DFT results

bismuth indium fluoride BiInF8 [P6_222, #180] by G0W0@r2SCAN -> calculated Eg (G0W0) 5.63 eV
InMgIO6 [P4_2nm, #102] by G0W0@r2SCAN -> calculated Eg (G0W0) 3.62 eV
NbO2Br [P2_1/m, #11] by G0W0@r2SCAN -> calculated Eg (G0W0) 3.40 eV
ZnCl2 [R-3m] by G0W0@r2SCAN -> calculated Eg (G0W0) 6.74 eV
GaAlSeS2 [P-3m1] by G0W0@r2SCAN -> calculated Eg (G0W0) 2.95 eV
SbO5As [P2_12_12_1, #19] by G0W0@r2SCAN -> calculated Eg (G0W0) 5.04 eV
zirconium molybdenum oxide ZrMo2O8 [P-3m1, #164] by G0W0@r2SCAN -> calculated Eg (G0W0) 5.33 eV
TiLiON [P-3m1, #164] by G0W0@r2SCAN -> calculated Eg (G0W0) 2.36 eV
monoclinic CrSrO4 by G0W0@r2SCAN -> calculated Eg (G0W0) 5.28 eV [experiment: optical gap 2.45 eV (taken as an indirect gap, at an unstated temperature, by optical absorption, on a single crystal)]
lithium zinc gallium oxide LiZn2GaO4 [I-4, #82] by G0W0@r2SCAN -> calculated Eg (G0W0) 4.24 eV
InSnF3 [P212121], against: Si by G0W0@r2SCAN -> calculated Eg (G0W0) 3.75 eV
NbSe2Br2 [C2/m, #12] by G0W0@r2SCAN -> calculated Eg (G0W0) 2.02 eV
TlBF4 [Pnma, #62] by G0W0@r2SCAN -> calculated Eg (G0W0) 9.35 eV
αII-VO5P by G0W0@r2SCAN -> calculated Eg (G0W0) 3.57 eV
TlBF6 [P2_1, #4] by G0W0@r2SCAN -> calculated Eg (G0W0) 4.99 eV
orthorhombic PbCl2 by G0W0@r2SCAN -> calculated Eg (G0W0) 4.76 eV [experiment: band gap 4.86 eV (probably a direct gap, at an unstated temperature, from optical spectra, on microcrystals embedded in NaCl)]
Al2ZnSe3S [R-3m, #166] by G0W0@r2SCAN -> calculated Eg (G0W0) 3.09 eV
Bi2YO4Cl [P4/mmm, #123] by G0W0@r2SCAN -> calculated Eg (G0W0) 2.84 eV [experiment: band gap 2.5 eV (powder, diffuse reflectance)]
zinc aluminum selenide ZnAl2Se4 [Fd-3m, #227] by G0W0@r2SCAN -> calculated Eg (G0W0) 3.04 eV [experiment: ZnAl2Se4 (phase not stated): band gap 3.68 eV (single crystal, 10 K, direct, A exciton series limit, E||c, excitonic reflection spectra)]
Mo2O11P2 [P2_1/m, #11] by G0W0@r2SCAN -> calculated Eg (G0W0) 4.55 eV
Li2BaTiS4 [I-42m] by G0W0@r2SCAN -> calculated Eg (G0W0) 3.79 eV
InLiGeO4 [P4_122, #91] by G0W0@r2SCAN -> calculated Eg (G0W0) 4.82 eV
silver gallium tin sulfide AgGaSnS4 [I-4, #82] by G0W0@r2SCAN -> calculated Eg (G0W0) 2.81 eV
gallium titanium vanadium oxide GaTi4VO12 [Cmm2, #35] by G0W0@r2SCAN -> calculated Eg (G0W0) 2.34 eV